Calculated properties

When Ti2V4O9 (P-3c1) (at 300 K) is calculated with r2SCAN+U, the phonon thermal conductivity is 15 W m-1 K-1, the monoisotopic lattice thermal conductivity is 15 W m-1 K-1, the lattice thermal conductivity κL for 100 nm grains is 8.5 W m-1 K-1, the lattice thermal diffusivity is 5.0 mm²/s, the constant-volume heat capacity is 3.02 MJ/(m³ K) and the anharmonic linewidth/frequency (heat-capacity-weighted, %) is 1.0.

When K3Gd(PO4)2 (P21/m) (at 300 K) is calculated with r2SCAN, the phonon thermal conductivity is 1.2 W m-1 K-1, the monoisotopic lattice thermal conductivity is 1.2 W m-1 K-1, the lattice thermal conductivity κL for 100 nm grains is 1.1 W m-1 K-1, the lattice thermal diffusivity is 0.56 mm²/s, the constant-volume heat capacity is 2.14 MJ/(m³ K) and the anharmonic linewidth/frequency (heat-capacity-weighted, %) is 3.9.

We ran r2SCAN+rVV10 on BAsO3 (#14) (T = 300 K) and found that its phononic part of the thermal conductivity for heat flow along the crystallographic a axis is 1.7 W m-1 K-1, its lattice contribution to the b-axis thermal conductivity is 1.9 W m-1 K-1 and its phonon thermal conductivity parallel to c is 2.3 W m-1 K-1.

When yttrium oxyorthogermanate (Y2GeO5) (#62) (T = 300 K) is calculated with r2SCAN, the phonon thermal conductivity is 8.8 W m-1 K-1, the monoisotopic lattice thermal conductivity is 8.8 W m-1 K-1, the lattice thermal conductivity κL for 100 nm grains is 4.9 W m-1 K-1, the lattice thermal diffusivity is 3.6 mm²/s, the constant-volume heat capacity is 2.43 MJ/(m³ K) and the anharmonic linewidth/frequency (heat-capacity-weighted, %) is 2.0.

When Y3AlO6 (#148) (T = 600 K) is calculated with r2SCAN, the phonon thermal conductivity is 4.6 W m-1 K-1, the monoisotopic lattice thermal conductivity is 4.6 W m-1 K-1, the lattice thermal conductivity κL for 100 nm grains is 3.5 W m-1 K-1, the lattice thermal diffusivity is 1.6 mm²/s, the constant-volume heat capacity is 2.96 MJ/(m³ K) and the anharmonic linewidth/frequency (heat-capacity-weighted, %) is 3.8.

When barium hexaselenohypodiphosphate (Ba2P2Se6) (#14) (T = 600 K) is calculated with r2SCAN+rVV10, the phonon thermal conductivity is 0.58 W m-1 K-1, the monoisotopic lattice thermal conductivity is 0.58 W m-1 K-1, the lattice thermal conductivity κL for 100 nm grains is 0.49 W m-1 K-1, the lattice thermal diffusivity is 0.41 mm²/s, the constant-volume heat capacity is 1.41 MJ/(m³ K) and the anharmonic linewidth/frequency (heat-capacity-weighted, %) is 5.4.

When K2PaSe3 (#12) (T = 300 K) is calculated with r2SCAN+rVV10, the phonon thermal conductivity is 1.9 W m-1 K-1, the monoisotopic lattice thermal conductivity is 1.9 W m-1 K-1, the lattice thermal conductivity κL for 100 nm grains is 1.4 W m-1 K-1, the lattice thermal diffusivity is 1.5 mm²/s, the constant-volume heat capacity is 1.29 MJ/(m³ K) and the anharmonic linewidth/frequency (heat-capacity-weighted, %) is 1.7.

We ran r2SCAN on Na4Ga3Ge3O12Cl sodalite (T = 300 K) and found that its phonon thermal conductivity is 4.1 W m-1 K-1, its monoisotopic lattice thermal conductivity is 4.1 W m-1 K-1, its lattice thermal conductivity κL for 100 nm grains is 2.4 W m-1 K-1, its lattice thermal diffusivity is 2.1 mm²/s, its constant-volume heat capacity is 1.92 MJ/(m³ K) and its anharmonic linewidth/frequency (heat-capacity-weighted, %) is 2.3.

When fergusonite gadolinium tantalate (#15) (T = 300 K) is calculated with r2SCAN, the phononic part of the thermal conductivity for heat flow along the crystallographic a axis is 6.2 W m-1 K-1, the lattice contribution to the b-axis thermal conductivity is 4.3 W m-1 K-1 and the phonon thermal conductivity parallel to c is 6.3 W m-1 K-1.

When Cu2SiS3 (#36) (T = 600 K) is calculated with r2SCAN, the phonon thermal conductivity is 2.7 W m-1 K-1, the monoisotopic lattice thermal conductivity is 2.7 W m-1 K-1, the lattice thermal conductivity κL for 100 nm grains is 1.4 W m-1 K-1, the lattice thermal diffusivity is 1.2 mm²/s, the constant-volume heat capacity is 2.29 MJ/(m³ K) and the anharmonic linewidth/frequency (heat-capacity-weighted, %) is 6.9.

When ZnCoFe4O8 (#216) (T = 300 K) is calculated with r2SCAN+U, the phonon thermal conductivity is 21 W m-1 K-1, the monoisotopic lattice thermal conductivity is 21 W m-1 K-1, the lattice thermal conductivity κL for 100 nm grains is 8.6 W m-1 K-1, the lattice thermal diffusivity is 7.2 mm²/s, the constant-volume heat capacity is 2.98 MJ/(m³ K) and the anharmonic linewidth/frequency (heat-capacity-weighted, %) is 1.7.

We ran r2SCAN on BaY2PdO5 (#127) (T = 300 K) and found that its phononic part of the thermal conductivity for heat flow along the crystallographic a axis is 2.9 W m-1 K-1, its lattice contribution to the b-axis thermal conductivity is 2.9 W m-1 K-1 and its phonon thermal conductivity parallel to c is 3.9 W m-1 K-1.

When iridium(III) sulfide (Ir2S3) (#60) (T = 300 K) is calculated with r2SCAN, the phonon thermal conductivity is 28 W m-1 K-1, the monoisotopic lattice thermal conductivity is 28 W m-1 K-1, the lattice thermal conductivity κL for 100 nm grains is 12 W m-1 K-1, the lattice thermal diffusivity is 12 mm²/s, the constant-volume heat capacity is 2.23 MJ/(m³ K) and the anharmonic linewidth/frequency (heat-capacity-weighted, %) is 0.30.

When strontium diselenite (SrSe2O5) (#2) (T = 600 K) is calculated with r2SCAN, the phononic part of the thermal conductivity for heat flow along the crystallographic a axis is 0.94 W m-1 K-1, the lattice contribution to the b-axis thermal conductivity is 0.80 W m-1 K-1 and the phonon thermal conductivity parallel to c is 0.72 W m-1 K-1.

We ran r2SCAN on Ba2MoO5 (Pna21) (at 300 K) and found that its phononic part of the thermal conductivity for heat flow along the crystallographic a axis is 1.2 W m-1 K-1, its lattice contribution to the b-axis thermal conductivity is 1.2 W m-1 K-1 and its phonon thermal conductivity parallel to c is 1.8 W m-1 K-1.

When InB5O8(OH)2 (#5) (T = 300 K) is calculated with r2SCAN, the phononic part of the thermal conductivity for heat flow along the crystallographic a axis is 16 W m-1 K-1, the lattice contribution to the b-axis thermal conductivity is 16 W m-1 K-1 and the phonon thermal conductivity parallel to c is 15 W m-1 K-1.

We ran r2SCAN on Sr2Mn3Sb2O2 (#139) (T = 600 K) (remark: metallic, and in good metals electrons carry most of the heat; the lattice part leaves out scattering by electrons, so may be too high) and found that its phonon thermal conductivity is 1.5 W m-1 K-1, its monoisotopic lattice thermal conductivity is 1.5 W m-1 K-1, its lattice thermal conductivity κL for 100 nm grains is 1.3 W m-1 K-1, its lattice thermal diffusivity is 0.75 mm²/s, its constant-volume heat capacity is 2.04 MJ/(m³ K) and its anharmonic linewidth/frequency (heat-capacity-weighted, %) is 6.9.

When InGaWO6 (P-31c) (at 600 K) is calculated with r2SCAN, the phononic part of the thermal conductivity for heat flow along the crystallographic a axis is 3.5 W m-1 K-1, the lattice contribution to the b-axis thermal conductivity is 3.5 W m-1 K-1 and the phonon thermal conductivity parallel to c is 3.1 W m-1 K-1.

When CeBiOS2 (P4/nmm) (at 300 K) is calculated with r2SCAN+rVV10 (remark: metallic, and in good metals electrons carry most of the heat; the lattice part leaves out scattering by electrons, so may be too high), the phonon thermal conductivity is 3.1 W m-1 K-1, the monoisotopic lattice thermal conductivity is 3.1 W m-1 K-1, the lattice thermal conductivity κL for 100 nm grains is 2.8 W m-1 K-1, the lattice thermal diffusivity is 1.7 mm²/s, the constant-volume heat capacity is 1.76 MJ/(m³ K) and the anharmonic linewidth/frequency (heat-capacity-weighted, %) is 4.9.

When MnGeS3 (#14) (T = 300 K) is calculated with r2SCAN+rVV10, the phononic part of the thermal conductivity for heat flow along the crystallographic a axis is 0.82 W m-1 K-1, the lattice contribution to the b-axis thermal conductivity is 0.98 W m-1 K-1 and the phonon thermal conductivity parallel to c is 3.9 W m-1 K-1.

In the lab, ZnGeP2 (I-42d) shows a thermal conductivity of 36 W/(m K) (chalcopyrite, single crystal). We ran r2SCAN on chalcopyrite-type zinc germanium phosphide (T = 300 K) and found that its phonon thermal conductivity is 42 W m-1 K-1, its monoisotopic lattice thermal conductivity is 45 W m-1 K-1, its lattice thermal conductivity κL for 100 nm grains is 11 W m-1 K-1, its lattice thermal diffusivity is 23 mm²/s, its constant-volume heat capacity is 1.82 MJ/(m³ K) and its anharmonic linewidth/frequency (heat-capacity-weighted, %) is 0.72.

We ran r2SCAN on La2YSbO7 (Imma) (at 300 K) and found that its phonon thermal conductivity is 2.6 W m-1 K-1, its monoisotopic lattice thermal conductivity is 2.6 W m-1 K-1, its lattice thermal conductivity κL for 100 nm grains is 1.9 W m-1 K-1, its lattice thermal diffusivity is 1.1 mm²/s, its constant-volume heat capacity is 2.28 MJ/(m³ K) and its anharmonic linewidth/frequency (heat-capacity-weighted, %) is 3.9.

Measurements on SrCO3 (Pnma) find a thermal conductivity of 1.34 W/(m K) (polycrystal, 99% dense, 304 K, steady state). When strontianite (strontium carbonate) (T = 300 K) is calculated with r2SCAN, the phononic part of the thermal conductivity for heat flow along the crystallographic a axis is 3.5 W m-1 K-1, the lattice contribution to the b-axis thermal conductivity is 3.5 W m-1 K-1 and the phonon thermal conductivity parallel to c is 3.5 W m-1 K-1.

We ran r2SCAN+U on Ni2CrTi3(PO4)6 (#146) (T = 300 K) and found that its phonon thermal conductivity is 3.3 W m-1 K-1, its monoisotopic lattice thermal conductivity is 3.3 W m-1 K-1, its lattice thermal conductivity κL for 100 nm grains is 2.5 W m-1 K-1, its lattice thermal diffusivity is 1.5 mm²/s, its constant-volume heat capacity is 2.25 MJ/(m³ K) and its anharmonic linewidth/frequency (heat-capacity-weighted, %) is 2.1.

When CaB2C2 (#140) (T = 300 K) is calculated with r2SCAN, the phonon thermal conductivity is 35 W m-1 K-1, the monoisotopic lattice thermal conductivity is 39 W m-1 K-1, the lattice thermal conductivity κL for 100 nm grains is 25 W m-1 K-1, the lattice thermal diffusivity is 16 mm²/s, the constant-volume heat capacity is 2.14 MJ/(m³ K) and the anharmonic linewidth/frequency (heat-capacity-weighted, %) is 0.52.

When MnFeTi2O6 (#1) (T = 600 K) is calculated with r2SCAN+U, the phonon thermal conductivity is 3.9 W m-1 K-1, the monoisotopic lattice thermal conductivity is 3.9 W m-1 K-1, the lattice thermal conductivity κL for 100 nm grains is 3.1 W m-1 K-1, the lattice thermal diffusivity is 1.1 mm²/s, the constant-volume heat capacity is 3.57 MJ/(m³ K) and the anharmonic linewidth/frequency (heat-capacity-weighted, %) is 5.8.

When mullite-type Bi2Al4O9 (T = 600 K) is calculated with r2SCAN, the phononic part of the thermal conductivity for heat flow along the crystallographic a axis is 3.8 W m-1 K-1, the lattice contribution to the b-axis thermal conductivity is 4.4 W m-1 K-1 and the phonon thermal conductivity parallel to c is 4.7 W m-1 K-1.

When La2P3N7 (#15) (T = 300 K) is calculated with r2SCAN, the phonon thermal conductivity is 15 W m-1 K-1, the monoisotopic lattice thermal conductivity is 15 W m-1 K-1, the lattice thermal conductivity κL for 100 nm grains is 7.6 W m-1 K-1, the lattice thermal diffusivity is 7.3 mm²/s, the constant-volume heat capacity is 2.08 MJ/(m³ K) and the anharmonic linewidth/frequency (heat-capacity-weighted, %) is 0.85.

We ran r2SCAN+U on Co2GeO3 (#2) (T = 600 K) and found that its phonon thermal conductivity is 2.4 W m-1 K-1, its monoisotopic lattice thermal conductivity is 2.4 W m-1 K-1, its lattice thermal conductivity κL for 100 nm grains is 1.9 W m-1 K-1, its lattice thermal diffusivity is 0.75 mm²/s, its constant-volume heat capacity is 3.14 MJ/(m³ K) and its anharmonic linewidth/frequency (heat-capacity-weighted, %) is 6.6.

When indium niobate (InNbO4) (#30) (T = 600 K) is calculated with r2SCAN, the phononic part of the thermal conductivity for heat flow along the crystallographic a axis is 5.1 W m-1 K-1, the lattice contribution to the b-axis thermal conductivity is 4.6 W m-1 K-1 and the phonon thermal conductivity parallel to c is 3.4 W m-1 K-1.

We ran r2SCAN on AuRhS2 (#166) (T = 600 K) and found that its phononic part of the thermal conductivity for heat flow along the crystallographic a axis is 12 W m-1 K-1, its lattice contribution to the b-axis thermal conductivity is 12 W m-1 K-1 and its phonon thermal conductivity parallel to c is 12 W m-1 K-1.

When Ti3V2O9 (C2/c) (at 600 K) is calculated with r2SCAN+U, the phonon thermal conductivity is 3.7 W m-1 K-1, the monoisotopic lattice thermal conductivity is 3.7 W m-1 K-1, the lattice thermal conductivity κL for 100 nm grains is 3.2 W m-1 K-1, the lattice thermal diffusivity is 0.99 mm²/s, the constant-volume heat capacity is 3.68 MJ/(m³ K) and the anharmonic linewidth/frequency (heat-capacity-weighted, %) is 5.6.